GGA-PBEsol run on Sc₂Ge₂O₇ (scandium pyrogermanate) in Fd3̄m, +1.6% biaxial strain in the (111) plane finished: energy relative to the unstrained cell = 6.149 meV/atom, mean in-plane stress, positive in tension = 6.174 GPa
rev-vdW-DF2 run on MnBi2P2I2 in R-3m (remark: doubtful) finished: density of states within about 0.2 eV of the Fermi level = 0.153 states/eV per atom, spin polarisation near the Fermi level = -15.45 %
GGA-PBE run on InAlSb₂ in P4̄m2, +1% uniaxial strain along [100] (remark: doubtful: the gap is so narrow that the bands may be inverted) finished: hole mass (harmonic mean over directions) = 0.055 m_e
PET-OMAD-S (machine-learned potential) run on delta3-molybdenum mononitride, -0.5% uniaxial strain along [0001] finished: volume = 9.8 Å³ per atom; vs measured: unstrained MoN (P63mc): volume = 10.01 Å³/atom (diffraction)
PBE+U run on Sr₂MnOF₆ in Cc finished: largest spin moment on one atom = 2.990 μB
GGA-PBEsol run on ScLuO₃ in P3m1, -2% uniaxial strain along [1-100] finished: volume = 11.6 Å³ per atom
LDA run on YScB2O6 in R-3, +3% biaxial strain in the (0001) plane finished: hole mass (harmonic mean over directions) = 1.604 m_e, energy relative to the unstrained cell = 17.10 meV/atom, mean in-plane stress, positive in tension = 8.875 GPa
rev-vdW-DF2 run on PdTi₃Ge₂Si₂ in Pm finished: density of states within about 0.2 eV of the Fermi level = 0.700 states/eV per atom
GGA-PBE run on alpha-sodium disulfide finished: electron effective mass = 0.38 electron masses
GGA-PBEsol run on TaOS in Pmn2₁, at 6 GPa finished: volume = 14.5 Å³ per atom
GGA-PBEsol run on RuCo₅ in C2/m, -3% biaxial strain in the (100) plane finished: longest distance from Co to its first shell of neighbours = 2.524 Å, strain normal to the (100) plane = 1.211 %
GGA-PBEsol run on HfZrTiN₃ in Imm2, -1.5% biaxial strain in the (001) plane finished: lattice constant a = 3.087 Å, lattice constant b = 4.373 Å, lattice constant c = 9.508 Å, density = 9.304 g/cm³, mean distance to the nearest neighbour = 2.176 Å, shortest distance from Zr to its first shell of neighbours = 2.186 Å
SevenNet-l3i5 (machine-learned potential) run on Li₄NbAu₃O₈ in C2/m (remark: without LO-TO splitting) finished: highest zone-center phonon = 613 cm⁻¹
BLYP run on Pb₃SnTi₂O₉ in Cm, +1% uniaxial strain along [010] (remark: doubtful: the cell may not be fully relaxed) finished: electron effective mass = 1.25 electron masses
PBE+D3 run on Mg₂CdZn₃O₆ in P3m1 finished: computed band gap = 1.21 eV
GGA-PBE run on Ti2NbAlC2 in P3m1 finished: density of states within about 0.4 eV of the Fermi level = 0.335 states/eV per atom
GGA-PBE run on beta-lithium aluminide in Fd3̄m, at 4 GPa finished: density of states within about 0.2 eV of the Fermi level = 0.168 states/eV per atom, mean Fermi velocity = 5.399 10⁵ m/s
LDA run on LiNiOS in P3m1 finished: density of states within about 0.2 eV of the Fermi level = 0.523 states/eV per atom, mean Fermi velocity = 3.121 10⁵ m/s
rSCAN run on WMoS4 in P-6m2 (remark: doubtful: it includes the strain energy of another functional's geometry) finished: formation energy = -0.98 eV per atom
r²SCAN run on CsKPtCl₃Br₃ in R3m finished: volume = 31.0 Å³ per atom
SCAN run on B2 VFe (remark: doubtful) finished: volume = 12.6 Å³ per atom; vs measured: volume = 12.32 Å³/atom (diffraction)
r²SCAN run on MgCdSSe in P3m1, -0.8% biaxial strain in the (10-10) plane finished: lowest optical phonon at the zone centre (negative if imaginary) = 57.66 cm⁻¹, mean electronic relative permittivity = 4.890, long-wavelength refractive index (mean over directions) = 2.211
GGA-PBEsol run on GaBAs₂ in R3m, +2% biaxial strain in the (10-10) plane finished: volume = 18.7 Å³ per atom
MACE-MPA-0 (machine-learned potential) run on Ca₂HfSnO₆ in Amm2 (remark: without LO-TO splitting) finished: highest zone-center phonon = 771 cm⁻¹
GGA-PBEsol run on Pb₂SSe in P3m1 finished: hole mass (harmonic mean over directions) = 0.256 m_e, elastic constant C11 = 55.25 GPa, elastic constant C12 = 57.31 GPa, elastic constant C13 = 10.19 GPa, elastic constant C33 = 72.60 GPa
AM05 run on InSbSe₃, 2D slab (remark: doubtful) finished: work function = 5.43 eV
EAM (force field) run on W₃Ta₅ in P2/m finished: lowest optical phonon at the zone centre (negative if imaginary) = 88.47 cm⁻¹
LDA run on Pt₃S₄Se₂ in P3̄m1 (remark: doubtful: it includes the strain energy of another functional's geometry) finished: formation energy = -0.43 eV per atom
GGA-PBE run on Hf₂CN in P4/mmm finished: lattice constant a = 3.247 Å, lattice constant c = 4.589 Å, density = 13.15 g/cm³, mean distance to the nearest neighbour = 2.295 Å, shortest distance from C to its first shell of neighbours = 2.295 Å, longest distance from C to its first shell of neighbours = 2.296 Å
GGA-PBE run on Nb5Ge3 in I4/mcm finished: volume = 17.0 Å³ per atom
GGA-PBE run on ScVC₂ in R3̄m, -1.2% biaxial strain in the (10-10) plane finished: volume = 10.3 Å³ per atom
PET-OMat-S (machine-learned potential) run on ThSb₂ (thorium diantimonide) in P4/nmm, +1.5% biaxial strain in the (110) plane, other dimensions held finished: energy relative to the unstrained cell = 6.880 meV/atom, mean in-plane stress, positive in tension = 2.401 GPa